Calculations on MoCu2 in I4/mmm, No. 139 with HSEsol yield an elastic tensor component C13 of 167.4 GPa, an elastic tensor component C33 of 232.7 GPa, an elastic tensor component C44 of 119.0 GPa, a Poisson's ratio (Voigt–Reuss–Hill average) of 0.343, a speed of sound (longitudinal, polycrystalline) of 5.475 km s⁻¹ and a transverse sound velocity v_t of the polycrystalline aggregate of 2.679 km s⁻¹.
With N12, we obtain for ZrTiPd2Si2 in P-4m2, No. 115 an elastic tensor component C13 of 129.3 GPa, an elastic tensor component C33 of 214.6 GPa, an elastic tensor component C44 of 74.79 GPa, a Poisson's ratio (Voigt–Reuss–Hill average) of 0.332, a speed of sound (longitudinal, polycrystalline) of 5.998 km s⁻¹ and a transverse sound velocity v_t of the polycrystalline aggregate of 3.011 km s⁻¹.
Calculations on ZnCu2Ag in P4/mmm, No. 123 with HSE12s yield an elastic tensor component C13 of 87.95 GPa, an elastic tensor component C33 of 122.8 GPa, an elastic tensor component C44 of 58.50 GPa, a Poisson's ratio (Voigt–Reuss–Hill average) of 0.335, a speed of sound (longitudinal, polycrystalline) of 4.111 km s⁻¹ and a transverse sound velocity v_t of the polycrystalline aggregate of 2.046 km s⁻¹.
With PBEsol, we obtain for Au2AgIn in I4/mmm, No. 139 an elastic tensor component C13 of 123.3 GPa, an elastic tensor component C33 of 143.3 GPa, an elastic tensor component C44 of 36.93 GPa, a Poisson's ratio (Voigt–Reuss–Hill average) of 0.418, a speed of sound (longitudinal, polycrystalline) of 3.309 km s⁻¹ and a transverse sound velocity v_t of the polycrystalline aggregate of 1.244 km s⁻¹.
With PBEsol, we obtain for LaCdPS in R-3m, No. 166 (keeping the LaZnPS lattice) an elastic tensor component C13 of 63.61 GPa, an elastic tensor component C33 of 121.7 GPa, an elastic tensor component C44 of 36.98 GPa, a Poisson's ratio (Voigt–Reuss–Hill average) of 0.336, a speed of sound (longitudinal, polycrystalline) of 4.770 km s⁻¹ and a transverse sound velocity v_t of the polycrystalline aggregate of 2.369 km s⁻¹.
With PBEsol, we obtain for RuGa2 in P4/mmm, No. 123 an elastic tensor component C13 of 123.9 GPa, an elastic tensor component C33 of 225.0 GPa, an elastic tensor component C44 of 36.89 GPa, a Poisson's ratio (Voigt–Reuss–Hill average) of 0.340, a speed of sound (longitudinal, polycrystalline) of 4.778 km s⁻¹ and a transverse sound velocity v_t of the polycrystalline aggregate of 2.353 km s⁻¹.
With PBEsol+D3(BJ), we obtain for KLiTlP in R3m, No. 160 an elastic tensor component C13 of 15.21 GPa, an elastic tensor component C33 of 40.14 GPa, an elastic tensor component C44 of 14.56 GPa, a Poisson's ratio (Voigt–Reuss–Hill average) of 0.257, a speed of sound (longitudinal, polycrystalline) of 3.231 km s⁻¹ and a transverse sound velocity v_t of the polycrystalline aggregate of 1.847 km s⁻¹.
With r2SCAN, we obtain for MnRu2In3 in P4/mmm, No. 123 an elastic tensor component C13 of 100.3 GPa, an elastic tensor component C33 of 203.2 GPa, an elastic tensor component C44 of 79.21 GPa, a maximum site-projected spin moment of 3.776 μB, an orbital magnetic moment μ_L of the most magnetic species of 0.018 μB and a Poisson's ratio (Voigt–Reuss–Hill average) of 0.284.
Calculations on Fe2Co2Ga in R-3m, No. 166 with LDA yield an elastic tensor component C13 of 118.4 GPa, an elastic tensor component C33 of 427.5 GPa, an elastic tensor component C44 of 83.58 GPa, a maximum site-projected spin moment of 2.343 μB, a MCA energy (positive for easy-axis anisotropy) of 0.102 meV atom⁻¹ and a MAE density (easy axis if positive) of 1.518 MJ/m³.
Calculations on Pb4CaO5 in I4/m, No. 87 with PBEsol yield an elastic tensor component C13 of 45.74 GPa, an elastic tensor component C33 of 115.5 GPa, an elastic tensor component C44 of 32.46 GPa, a Poisson's ratio (Voigt–Reuss–Hill average) of 0.278, a speed of sound (longitudinal, polycrystalline) of 2.936 km s⁻¹ and a transverse sound velocity v_t of the polycrystalline aggregate of 1.629 km s⁻¹.
With rVV10, we obtain for CO2 in R-3m an elastic tensor component C13 of 1.87 GPa, an elastic tensor component C33 of 33.12 GPa, an elastic tensor component C44 of 3.93 GPa and a Poisson's ratio (Voigt–Reuss–Hill average) of 0.278. Experiment gives CO2 (Pa-3) a Poisson's ratio of 0.26 (80 K).
Calculations on LiCa2AgP2 in P-6m2 with SOGGA11 yield an elastic tensor component C13 of 22.99 GPa, an elastic tensor component C33 of 68.36 GPa, an elastic tensor component C44 of 32.22 GPa, a Poisson's ratio (Voigt–Reuss–Hill average) of 0.229, a speed of sound (longitudinal, polycrystalline) of 5.373 km s⁻¹ and a transverse sound velocity v_t of the polycrystalline aggregate of 3.184 km s⁻¹.
With PBEsol, we obtain for MgMoN2 in R-3m, No. 166 (keeping the MgTiN2 lattice) an elastic tensor component C13 of 169.1 GPa, an elastic tensor component C33 of 441.0 GPa, an elastic tensor component C44 of 155.7 GPa, a Poisson's ratio (Voigt–Reuss–Hill average) of 0.243, a speed of sound (longitudinal, polycrystalline) of 8.469 km s⁻¹ and a transverse sound velocity v_t of the polycrystalline aggregate of 4.932 km s⁻¹.
With PBEsol, we obtain for TaMoCo8Al2 in P3m1 an elastic tensor component C13 of 152.2 GPa, an elastic tensor component C33 of 406.6 GPa, an elastic tensor component C44 of 64.80 GPa, a maximum site-projected spin moment of 0.737 μB, a Poisson's ratio (Voigt–Reuss–Hill average) of 0.327 and a speed of sound (longitudinal, polycrystalline) of 6.220 km s⁻¹.
Calculations on Be2CuGaTe4 in I-42m, No. 121 with PBEsol yield an elastic tensor component C13 of 43.67 GPa, an elastic tensor component C33 of 88.51 GPa, an elastic tensor component C44 of 41.82 GPa, a Poisson's ratio (Voigt–Reuss–Hill average) of 0.266, a speed of sound (longitudinal, polycrystalline) of 4.247 km s⁻¹ and a transverse sound velocity v_t of the polycrystalline aggregate of 2.397 km s⁻¹.
With r2SCAN, we obtain for Zr2PtNiSi2 in R3m, No. 160 an elastic tensor component C13 of 105.9 GPa, an elastic tensor component C33 of 272.7 GPa, an elastic tensor component C44 of 76.91 GPa, a Poisson's ratio (Voigt–Reuss–Hill average) of 0.294, a speed of sound (longitudinal, polycrystalline) of 5.827 km s⁻¹ and a transverse sound velocity v_t of the polycrystalline aggregate of 3.149 km s⁻¹.
With PBEsol, we obtain for Cu3NbSeTe3 in R3m, No. 160 an elastic tensor component C13 of 20.92 GPa, an elastic tensor component C33 of 60.60 GPa, an elastic tensor component C44 of 24.01 GPa, a Poisson's ratio (Voigt–Reuss–Hill average) of 0.237, a speed of sound (longitudinal, polycrystalline) of 3.325 km s⁻¹ and a transverse sound velocity v_t of the polycrystalline aggregate of 1.952 km s⁻¹.
With r2SCAN, we obtain for SrGeH6 in R-3m, No. 166 an elastic tensor component C13 of 11.66 GPa, an elastic tensor component C33 of 144.1 GPa, an elastic tensor component C44 of 13.65 GPa, a Poisson's ratio (Voigt–Reuss–Hill average) of 0.255, a speed of sound (longitudinal, polycrystalline) of 4.726 km s⁻¹ and a transverse sound velocity v_t of the polycrystalline aggregate of 2.709 km s⁻¹.
Calculations on TiNi4 in R-3m, No. 166 with PBEsol yield an elastic tensor component C13 of 126.1 GPa, an elastic tensor component C33 of 382.9 GPa, an elastic tensor component C44 of 58.52 GPa, a maximum site-projected spin moment of 0.600 μB, a Poisson's ratio (Voigt–Reuss–Hill average) of 0.342 and a speed of sound (longitudinal, polycrystalline) of 5.840 km s⁻¹.
Calculations on SrZnC2O6 in R-3, No. 148 with PBEsol yield an elastic tensor component C13 of 65.52 GPa, an elastic tensor component C33 of 98.68 GPa, an elastic tensor component C44 of 30.94 GPa, a Poisson's ratio (Voigt–Reuss–Hill average) of 0.349, a speed of sound (longitudinal, polycrystalline) of 5.844 km s⁻¹ and a transverse sound velocity v_t of the polycrystalline aggregate of 2.813 km s⁻¹.
With PBEsol, we obtain for BaAg2 in P6/mmm, No. 191 an elastic tensor component C13 of 26.18 GPa, an elastic tensor component C33 of 38.36 GPa, an elastic tensor component C44 of 19.27 GPa, a Poisson's ratio (Voigt–Reuss–Hill average) of 0.312, a speed of sound (longitudinal, polycrystalline) of 2.965 km s⁻¹ and a transverse sound velocity v_t of the polycrystalline aggregate of 1.549 km s⁻¹.
With PBEsol, we obtain for TiMn4Mo5 in P4/mmm, No. 123 an elastic tensor component C13 of 206.1 GPa, an elastic tensor component C33 of 224.3 GPa, an elastic tensor component C44 of 73.50 GPa, a maximum site-projected spin moment of 0.913 μB, a Poisson's ratio (Voigt–Reuss–Hill average) of 0.402 and a speed of sound (longitudinal, polycrystalline) of 5.585 km s⁻¹.
Calculations on Li5HF4 in R-3m, No. 166 with LDA yield an elastic tensor component C13 of 30.34 GPa, an elastic tensor component C33 of 157.6 GPa, an elastic tensor component C44 of 57.86 GPa, a Poisson's ratio (Voigt–Reuss–Hill average) of 0.176, a speed of sound (longitudinal, polycrystalline) of 7.973 km s⁻¹ and a transverse sound velocity v_t of the polycrystalline aggregate of 4.998 km s⁻¹.
With r2SCAN, we obtain for Nb2Rh2AlSb in I-42d an elastic tensor component C13 of 127.2 GPa, an elastic tensor component C33 of 255.1 GPa, an elastic tensor component C44 of 80.82 GPa, a Poisson's ratio (Voigt–Reuss–Hill average) of 0.311, a speed of sound (longitudinal, polycrystalline) of 5.813 km s⁻¹ and a transverse sound velocity v_t of the polycrystalline aggregate of 3.047 km s⁻¹.
Calculations on TiZnIn2 in P4/mmm with WC yield an elastic tensor component C13 of 61.12 GPa, an elastic tensor component C33 of 169.6 GPa, an elastic tensor component C44 of 60.30 GPa, a Poisson's ratio (Voigt–Reuss–Hill average) of 0.249, a speed of sound (longitudinal, polycrystalline) of 4.762 km s⁻¹ and a transverse sound velocity v_t of the polycrystalline aggregate of 2.752 km s⁻¹.
With rev-vdW-DF2, we obtain for In2SeS in R3m, No. 160 an elastic tensor component C13 of 13.21 GPa, an elastic tensor component C33 of 32.64 GPa, an elastic tensor component C44 of 9.56 GPa and a Poisson's ratio (Voigt–Reuss–Hill average) of 0.271.
With PBEsol, we obtain for Zr2WAl in P4/mmm, No. 123 an elastic tensor component C13 of 102.2 GPa, an elastic tensor component C33 of 178.8 GPa, an elastic tensor component C44 of 66.94 GPa, a Poisson's ratio (Voigt–Reuss–Hill average) of 0.308, a speed of sound (longitudinal, polycrystalline) of 4.983 km s⁻¹ and a transverse sound velocity v_t of the polycrystalline aggregate of 2.626 km s⁻¹.
With r²SCAN+rVV10, we obtain for Sr2CdZnO2S2 in P3m1, No. 156 an elastic tensor component C13 of 50.13 GPa, an elastic tensor component C33 of 93.13 GPa, an elastic tensor component C44 of 32.22 GPa, a Poisson's ratio (Voigt–Reuss–Hill average) of 0.312, a speed of sound (longitudinal, polycrystalline) of 4.867 km s⁻¹ and a transverse sound velocity v_t of the polycrystalline aggregate of 2.543 km s⁻¹.
With r2SCAN, we obtain for Ti2FePt9 in P4/mmm, No. 123 (remark: not the ground state) an elastic tensor component C13 of 202.9 GPa, an elastic tensor component C33 of 353.9 GPa, an elastic tensor component C44 of 134.7 GPa, a maximum site-projected spin moment of 3.667 μB, a Poisson's ratio (Voigt–Reuss–Hill average) of 0.314 and a speed of sound (longitudinal, polycrystalline) of 4.749 km s⁻¹.
With PBEsol, we obtain for W2RuAg in P4/mmm, No. 123 an elastic tensor component C13 of 204.8 GPa, an elastic tensor component C33 of 424.7 GPa, an elastic tensor component C44 of 162.3 GPa and a Poisson's ratio (Voigt–Reuss–Hill average) of 0.306.
Calculations on YInSe3 in R3m, No. 160 with rev-vdW-DF2 yield an elastic tensor component C13 of 17.95 GPa, an elastic tensor component C33 of 48.57 GPa, an elastic tensor component C44 of 13.08 GPa and a Poisson's ratio (Voigt–Reuss–Hill average) of 0.283.
With HSE06, we obtain for HfPd2In in P4/mmm, No. 123 an elastic tensor component C13 of 90.14 GPa, an elastic tensor component C33 of 164.7 GPa, an elastic tensor component C44 of 31.33 GPa, a Poisson's ratio (Voigt–Reuss–Hill average) of 0.353, a speed of sound (longitudinal, polycrystalline) of 3.928 km s⁻¹ and a transverse sound velocity v_t of the polycrystalline aggregate of 1.873 km s⁻¹.